TlS (I4/mcm): calculated and measured properties

### Volume
| source | value | notes |
|---|---|---|
| lab | 25.76 Å³/atom | diffraction |
| PBE | 27.88 Å³/atom | calculated |

### Density
| source | value | notes |
|---|---|---|
| lab | 7.62 g/cm³ | tetragonal |
| PBE | 7.04 g/cm³ | calculated |

### Formation energy
| source | value | notes |
|---|---|---|
| lab | -52.72 kJ/mol, or -0.2732 eV/atom | formation enthalpy, 298 K |
| PBE | -0.211 eV/atom | calculated |

### Band gap
| source | value | notes |
|---|---|---|
| lab | 0.9 eV | - |
| lab | 0.96 eV | single crystal, thermal gap from intrinsic conductivity normal to the cleavage plane |
| PBE | 0.70 eV | calculated |

### Electron mass
| source | value | notes |
|---|---|---|
| lab | 0.07 m_e | tetragonal |
| PBE | 0.35 m_e | calculated |